First-principles data

Formula  Symmetry  System  Method  Remark  Result  lab value
Na3AsSe3  P213  -  r2SCAN+rVV10  -  energy of formation -0.95 eV per atom  -
Sr4MnSn5O16  C2/m  -  r2SCANh  -  calculated band gap 3.19 eV  -
BaCaFeF7  #14  (1 1 0) face  r2SCAN+U  -  surface energy 0.48 J/m²  -
BiZr4Te3  #187  (11-21) face  r2SCAN+D4  perhaps lowered by a distortion  surface energy 1.16 J/m²  -
NpTaO4  #15  -  DFT-r2SCAN  -  shear modulus 68 GPa; Young's modulus 176 GPa  -
BiSe2  C2/m  -  optB86b-vdW  -  density 7.36 g/cm³; energy above competing phases 23 meV/atom  -
Au2(SeO3)2(SeO4)  #36  -  r2SCAN with spin-orbit coupling  -  spin splitting at the conduction edge in r2SCAN 5 meV; linear coefficient of the conduction edge's spin splitting in r2SCAN 0.26 eV Å; share of Rashba's pattern in the conduction edge's spins in r2SCAN 48 %; share of the conduction edge's spins on one axis in r2SCAN 100 %; overall share of the conduction edge's spins on one axis in r2SCAN 100 %; valley splitting of the valence edge in r2SCAN 0.000 meV  -
Ba3Ga3SbSi2O14  #150  -  DFT-r2SCAN  -  hole self-trapping energy 0.88 eV; depth of the self-trapped hole's level 2.20 eV; depth of the level of a hole self-trapped on O 2.20 eV  -
ZrCoP  Pnma  (210) surface, no spin  r2SCAN+rVV10  -  work function 4.01 eV  -
NbGeSb  P4/nmm  (001) surface  DFT-r2SCAN  -  surface energy 0.94 J/m²  -
CeFeB4  #55  -  DFT-r2SCAN  -  shear modulus 168 GPa; Young's modulus 390 GPa  -
Zn2TaN3  #36  -  DD-r2SCANH with spin-orbit coupling  -  calculated band gap 3.74 eV  Zn2TaN3 (alloy, P63mc): band gap 2.4 eV (film, UV-Vis absorption)